Simulation summary

| formula | symmetry | system | experimental value | method | remark | result |
|---|---|---|---|---|---|---|
| Fe4O5 | Cmcm | - | - | r²SCAN | not the ground state; doubtful: the average over energy may be far from the value at the Fermi level itself, and can even change the other way | N(E) within ~0.4 eV of EF 0.341 states/eV per atom; near-EF spin polarization -97.40 % |
| wurtzite indium arsenide | - | - | InAs (F-43m): Young's modulus = 74 GPa; InAs (zincblende, F-43m): shear modulus = 31.4 GPa (isotropic polycrystal average) | PET-MAD-S 1.6 (machine-learned potential) | - | shear modulus (VRH average) 26.83 GPa; VRH Young's modulus 69.46 GPa; elastic stiffness constant C11 94.24 GPa; elastic stiffness constant C12 41.72 GPa; elastic stiffness constant C13 30.86 GPa; elastic stiffness constant C33 111.7 GPa |
| W2S3Te | Pmc2_1 | under uniaxial strain of -3.6% in the [100] direction, other dimensions fixed | - | PBE+D3(BJ) | doubtful | effective mass of electrons 0.45 m₀ |
| In3GaO6 | Cm | - | - | LDA | - | effective mass of electrons 0.15 m₀ |
| SnSSe | P-3m1 | constrained to the ZrSSe lattice | SnSSe (alloy, P-3m1): band gap = 1.59 eV (nanostructure, diffuse reflectance) | LDA (VWN) | - | computed Eg 0.30 eV |
| Zr5HfN6 | C2/m | under uniaxial strain of +1.5% in the [001] direction | - | PET-MAD-S 1.6 (machine-learned potential) | - | atomic volume 12.2 Å^3/atom |
| 8H-silicon carbide | P6_3mc | under uniaxial strain of +0.75% in the [11-20] direction | unstrained SiC (6H, P63mc): electron mass = 0.69 m_e | optB88-vdW | - | effective mass of electrons 0.40 m₀ |
| SnGe2Si3N8 | C2/m | - | - | HSE06@PBE | - | computed Eg 2.49 eV |
| Al2PAs | R3m | -0.5% uniaxial strain along [0001] | - | HSE06@PBE | - | computed Eg 2.07 eV |
| SnMgCaO4 | I4mm | - | - | mBJ | - | effective mass of electrons 0.42 m₀ |
| orthorhombic platinum silicide | Pnma | under uniaxial strain of +2% in the [010] direction | - | revPBE | - | N(E) within ~0.2 eV of EF 0.223 states/eV per atom |
| zinc-blende BP | F-43m | - | volume = 11.77 Å³/atom (diffraction) | PET-OMat-S+D3(BJ) (machine-learned potential) | - | atomic volume 11.4 Å^3/atom |
| scandium aluminate | C2/m | under biaxial strain of +0.8% in the (001) plane | - | GGA-PBE | - | energy difference ΔE with respect to the unstrained lattice 1.493 meV per atom; mean in-plane stress (negative in compression) 2.573 GPa |
| Pt2NbS6 | C2/m | - | - | PBE+D3(BJ) | - | heat of formation -0.57 eV/atom |
| Cd3Zn5S5Se3 | Cm | +1.6% uniaxial strain along [010] | - | Stillinger-Weber (force field) | - | energy difference ΔE with respect to the unstrained lattice 1.670 meV per atom; uniaxial stress (+ tensile, − compressive) 1.490 GPa |
| zinc metasilicate | C2/m | 6 GPa | ZnSiO3 (ilmenite, R-3) at ambient pressure: density = 5.253 g/cm³ (X-ray density, powder X-ray diffraction) | GGA-PBE | - | lattice parameter a 13.30 Å; b-axis length 2.815 Å; unit-cell edge length c 5.356 Å; ρ 4.881 g cm⁻³; mean nearest-neighbour (NN) spacing 1.777 Å; mean Zn-site bond distance (CN = 6) 2.254 Å |